Computed values

1. barium manganite (P63mc): r2SCAN+U mean atomic volume 14 Å³/atom; vs observed: BaMnO3 (P63/mmc): volume = 13.54 Å³/atom (diffraction)
2. 211 MAX phase Ta2AlC: rev-vdW-DF2 second-order elastic constant C33 332 GPa, second-order elastic constant C44 155 GPa, second-order elastic constant C66 113 GPa
3. orthorhombic germanium monosulfide (Pnma): PBE0 mean atomic volume 22 Å³/atom; vs observed: volume = 20.48 Å³/atom (diffraction)
4. calciotantite (CaTa4O11): r2SCAN+D3 a-axis lattice constant 6.207 angstrom, lattice parameter c 12.264 angstrom; vs observed: a = 6.23, c = 12.22 Å (calciotantite)
5. indium (I4/mmm): MS2 compression modulus 46 GPa; vs observed: bulk modulus = 41 GPa (298 K)
6. antifluorite lithium telluride: BLYP mean atomic volume 24 Å³/atom; vs observed: volume = 22.93 Å³/atom (diffraction)
7. thallous oxide (R-3m): B3LYP (remark: it relaxed far from the starting structure) a-axis lattice constant 3.652 angstrom, lattice parameter c 72.435 angstrom; vs observed: a = 3.516, c = 37.67 Å (trigonal)
8. CeSn3 (Pm-3m): vdW-DF2 second-order elastic constant C33 57.0 GPa, second-order elastic constant C44 21.3 GPa, second-order elastic constant C66 21.3 GPa
9. Rh2O3 (R-3c): HSE06+D3 computed electronic band gap 2.6 eV; vs observed: band gap = 1.4 eV (I)
10. zinc-blende cadmium selenide: DFT-LDA G (polycrystalline average) 16.4 GPa, orientation-averaged Young's modulus 45.1 GPa, polycrystalline Poisson's ratio ν 0.371, second-order elastic constant C11 70.4 GPa, second-order elastic constant C12 51.8 GPa, second-order elastic constant C13 51.8 GPa; vs observed: CdSe (F-43m): Young's modulus = 53 GPa (film, on GaSb (211)B substrate, nanoindentation); CdSe (P63mc): shear modulus = 15.3 GPa, Poisson's ratio = 0.37
11. Rb3Ti3O(PO4)3(P2O7) (Pca21): HSEsol a-axis lattice constant 18.247 angstrom, length of lattice vector b 6.269 angstrom, lattice parameter c 14.738 angstrom; vs observed: a = 18.297, b = 6.304, c = 14.794 Å (orthorhombic, single crystal, 296.15 K, single-crystal XRD, on the paper's own axes)
12. aluminum tungstate (Pbcn): BLYP (remark: the highest of several in any direction) LO phonon frequency at Γ 998 1/cm
13. cubic rubidium tetrahydroborate (F-43m): revPBE+D3 E_f -0.4 eV/atom; vs observed: RbBH4 (Fm-3m): formation enthalpy = -246 kJ/mol (298 K)
14. gallium(III) arsenide: r2SCAN-L a-axis lattice constant 5.693 angstrom; vs observed: a = 5.65 Å (unstrained)
15. geikielite (MgTiO3) (R-3): PBE0 compression modulus 181 GPa; vs observed: bulk modulus = 161 GPa (single crystal, high-pressure single-crystal X-ray diffraction)
16. monoclinic digallium triselenide: vdW-DF2 computed electronic band gap 0.5 eV; vs observed: band gap = 2.28 eV (optical absorption edge)
17. GdRh2 (Fd-3m): DFT (PBE) mean atomic volume 18 Å³/atom
18. Cu6Sn5 (C2/c): DFT (PBEsol) mean atomic volume 17 Å³/atom; vs observed: volume = 17.78 Å³/atom (diffraction)
19. Zr5Ge3 (P63/mcm): rVV10 a-axis lattice constant 8.142 angstrom, lattice parameter c 5.659 angstrom; vs observed: a = 7.993, c = 5.597 Å (Mn5Si3 type)
20. NaCl-type barium selenide: DFT (PBEsol) computed direct band gap 2.03 eV; vs observed: smallest direct gap = 3.66 eV (NaCl structure, 2 K, at X)
21. LuNi (Pnma): HSE06+D3 mean atomic volume 18 Å³/atom
22. sylvanite (AgAuTe4): r2SCAN+rVV10, Reuss's bound at 300 K compression modulus 32 GPa; vs observed: bulk modulus = 41.1 GPa (low-pressure monoclinic P2/c, single crystal, 300 K, high-pressure XRD)
23. 3C-aluminum nitride: r2SCANh TO phonon wavenumber at the Brillouin zone centre 670 1/cm; vs observed: zone-centre TO phonon = 655 cm⁻¹ (zincblende)
24. Li2In2GeS6 (Cc): HSE06 hybrid DFT a-axis lattice constant 12.318 angstrom, length of lattice vector b 7.190 angstrom, lattice parameter c 12.253 angstrom, angle between the a and c axes 109.94 °; vs observed: a = 12.165, b = 7.084, c = 12.131 Å (single crystal, 296 K, single-crystal diffraction, on the paper's own axes)